Calculated properties

rhombohedral strontium orthoborate in R-3c by r2SCAN+rVV10 -> formation energy per atom -3.15 eV atom⁻¹
Li3TaO4 in P2/c by HSE06 -> calculated E_gap 6.13 eV [lab value: Li3TaO4 (alloy, Fm-3m): band gap 4.65 eV]
trigonal Ni2Ga3 in P-3m1 by r2SCAN -> theoretical density 7.98 g/cm^3, energy relative to competing phases -36 meV/atom, cohesion energy 3.99 eV atom⁻¹, density of states at the Fermi level 0.26 per eV per atom
tetragonal Hf4N5 in I4/m by r2SCAN (remark: −0.34 eV on another face) -> r²SCAN ΔE_ads(H) -0.08 eV
Ca12Fe8Zr7TiSi4O48 in P-1 by r2SCAN+U -> bulk elastic modulus 129 GPa
L10 iron platinum, transition: Curie by r2SCAN linear response -> Curie temperature TC in the mean-field approximation (linear-response method) 1145 K, Weiss temperature from linear-response exchange parameters 1145 K, spin-wave bandwidth (linear response) 339 meV
CdThMo3O12 in P63/m by HSE06 -> net spin moment 0.00 μB/atom
monoclinic BiSb3Te3S3 in Cm by HSE06 -> calculated E_gap 0.55 eV